## HfSSe (space group R3m, #160)
PBE+D3(BJ) results
atomic volume: 23 Å3/atom

## InGa5P6 (space group Cm)
DFT (r2SCAN) results
remark: doubtful: it includes the strain energy of another functional's geometry
enthalpy of formation: -0.5 eV atom⁻¹

## 2H-copper indium oxide (space group P63/mmc, #194)
DFT (PBEsol) results
remark: doubtful
minimum first-shell coordination distance d_min of O: 1.837 Å
d_max from O to its first coordination shell: 1.837 Å

## Ta3Nb4Ru7 (space group P4mm, #99), ε_biax = +1.5% in the (001) plane
DFT (PBE) results
atomic volume: 16 Å3/atom

## MgAl7 (space group R-3m, #166), with the lattice vectors of GaAl7
DFT-LDA results
average nearest-neighbor distance: 2.803 Å
average Mg-site bond length (12 nearest neighbors): 2.873 Å

## α-diplatinum silicide, ε_biax = +1.2% in the (110) plane
vdW-DF results
remark: doubtful: the differences between the cells may be largely numerical noise or rounding; without LO-TO splitting
highest Γ-point phonon frequency: 281 cm⁻¹

## BaSrCrO3 (space group Imm2, #44)
DFT (PBEsol) results
remark: not the ground state
calculated density: 5.699 g/cm^3
average nearest-neighbor distance: 2.173 Å
unit cell dimension a: 3.781 Å
unit cell dimension b: 3.841 Å
lattice constant c: 13.04 Å
average Cr-site bond length (4 nearest neighbors): 1.950 Å

## Mg3Zn4O7 (space group R3m, #160), R3m-type order, 43% pairs of dissimilar atoms
DFT (PBE) results
calculated density: 4.306 g/cm^3
average nearest-neighbor distance: 1.993 Å
unit cell dimension a: 3.271 Å
lattice constant c: 55.74 Å

## CoAgCu2Al6 (space group P3m1, #156), under uniaxial strain of +1.6% in the [0001] direction
DFT (r2SCAN) results
mean density of states in a window of roughly ±0.2 eV centred on E_F: 0.194 states/eV per atom

## zinc(II) sulfide (space group P63mc, #186), ε_biax = -2% in the (0001) plane
Stillinger-Weber (force field) results
atomic volume: 19 Å3/atom
experiment: unstrained ZnS (16-layer polytype, P63mc): volume = 19.78 Å³/atom (diffraction)

## BaPd2SbBi (space group Pmm2, #25)
DFT-LDA results
calculated VBM–CBM gap: 0.0 eV

## BaSrHfTiO6 (space group Cm), +2% uniaxial strain along [001]
DFT (PBE) results
effective mass of electrons: 0.73 m_0

## D019 Ti3Ga (space group P63/mmc, #194), under uniaxial strain of -1.5% in the [11-20] direction
DFT (r2SCAN) results
mean transverse normal strain: 0.475 %

## ordered Ga0.5Al0.5Sb (space group C2/m, #12)
DFT (PBE) results
lowest zone-centre optic mode frequency (negative when imaginary): 36.44 cm⁻¹

## L12 YIn3
PW91 results
atomic volume: 25 Å3/atom
experiment: volume = 24.33 Å³/atom (diffraction)

## c-hafnium dioxide
revPBE results
atomic volume: 11 Å3/atom
experiment: volume = 11.15 Å³/atom (diffraction)

## Zn5In (space group R32)
PET-OMAD-S (machine-learned potential) results
remark: without LO-TO splitting
highest Γ-point phonon frequency: 185 cm⁻¹

## Hf2SnSiO8 (space group I-4m2)
SevenNet-l3i5+D3(BJ) (machine-learned potential) results
lowest zone-centre optic mode frequency (negative when imaginary): 69.78 cm⁻¹

## PtNi3 (space group P2/m)
DFT (PBE) results
magnetization M: 0.5 μB/atom
experiment: Ni0.75Pt0.25 (alloy): saturation moment per atom = 0.44 μB

## HfZrCN (space group P3m1), +2.4% uniaxial strain along [1-100], other dimensions held
DFT (r2SCAN) results
mean density of states in a window of roughly ±0.2 eV centred on E_F: 0.297 states/eV per atom
Fermi-surface average of v_F: 5.382 10⁵ m/s
strain energy: 10.08 meV atom⁻¹
axial stress under uniaxial loading (tensile positive): 10.89 GPa

## Ti4SSe4Te3 (space group Pm, #6)
rVV10 results
atomic volume: 24 Å3/atom

## TlInAsBr (space group Fmmm, #69), under biaxial strain of +2% in the (100) plane, other dimensions fixed
DFT (PBEsol) results
calculated VBM–CBM gap: 0.0 eV

## ordered Ta0.5Nb0.5P (space group P-6m2, #187), pressure: 3 GPa
DFT (PBE) results
atomic volume: 16 Å3/atom

## PtNi5 (space group Pmmm, #47)
DFT (PBE) results
unit cell dimension a: 2.601 Å
unit cell dimension b: 3.537 Å
lattice constant c: 7.703 Å
calculated density: 11.45 g/cm^3
average nearest-neighbor distance: 2.474 Å

## In2PCl (space group P-6m2)
rev-vdW-DF2 results
atomic volume: 34 Å3/atom

## AgBiCl4, atomically thin sheet
DFT (PBEsol) results
effective mass of electrons: 0.53 m_0

## Nb2CN (space group P4/nmm, #129), -2.4% [001] uniaxial strain, lateral dimensions fixed
DFT (PBE) results
remark: doubtful
strain energy: 14.24 meV atom⁻¹

## Mo2SSe2Te (space group P3m1, #156), ε_biax = +1% in the (0001) plane
GW (G₀W₀@PBE) results
remark: doubtful
calculated direct gap E_g,dir: 0.658 eV

## BaAgCoF6 (space group Cc, #9)
PBE+U results
enthalpy of formation: -2.7 eV atom⁻¹

## Si8C7Ge (space group P3m1, #156)
rev-vdW-DF2 results
atomic volume: 12 Å3/atom

## FeZnSSe (space group Cm, #8), ε_biax = +2.4% in the (001) plane
DFT (PBE) results
atomic volume: 22 Å3/atom

## W2S3Se, sheet, +1.5% uniaxial strain along a shortest lattice vector, other dimensions held
MACE-MPA-0 (machine-learned potential) results
strain energy: 2.635 meV atom⁻¹
σ_2D (uniaxial, tensile positive): 1.858 N/m